First-principles data

Q: What does DFT-r2SCAN give for pyrite-type ZnS₂?
A: The a is 5.949 Å.
In experiments on it, a = 5.954 Å (pyrite, synthesized under high pressure).

Task: estimate the r²SCAN+D3 result for spinel ZnSc₂S₄.
Answer: a 10.438 Å
In experiments on it, a = 10.483 Å (spinel).

Task: estimate the BEEF-vdW result for corundum-type Mg₄Ta₂O₉ [P3̄c1, no. 165].
Answer: a 5.223 Å and unit cell dimension c 14.223 Å
Experiment gives it a = 5.163, c = 14.035 Å (single crystal, single-crystal X-ray diffraction).

Task: estimate the r²SCAN+D4 result for bixbyite-type Tm₂S₃.
Answer: a 12.452 Å
In the lab, Tm2S3 (Ia-3) shows a = 12.489 Å (diffraction).